In4NP2As (space group R3m), at 6 GPa by DFT (LDA) → volume per atom 21.4 Å³/atom
SrPdNi (space group Imma, No. 74) by SevenNet-0 (machine-learned potential) → volume per atom 19.0 Å³/atom
SbGa2NAs2 (space group Imm2) by DFT-r2SCAN → volume per atom 20.8 Å³/atom
TiRh2 (space group P63/mmc, No. 194) by DFT-r2SCAN → volume per atom 14.2 Å³/atom
Cd2Zn4S3Se3 (space group P3m1), +1% biaxial strain in the (10-10) plane by DFT-r2SCAN → volume per atom 23.2 Å³/atom
NaCl-type tin monoselenide by PET-OMAD-S (machine-learned potential) → volume per atom 26.3 Å³/atom [experiment: volume = 27.27 Å³/atom (diffraction)]
ZrPdGe (space group P-6m2) by PET-OMat-S (machine-learned potential) → volume per atom 17.5 Å³/atom
Ba2Rh2Si3Ge3 (space group C2, No. 5), -0.75% uniaxial strain parallel to [001] by PET-OMAD-S (machine-learned potential) → volume per atom 19.7 Å³/atom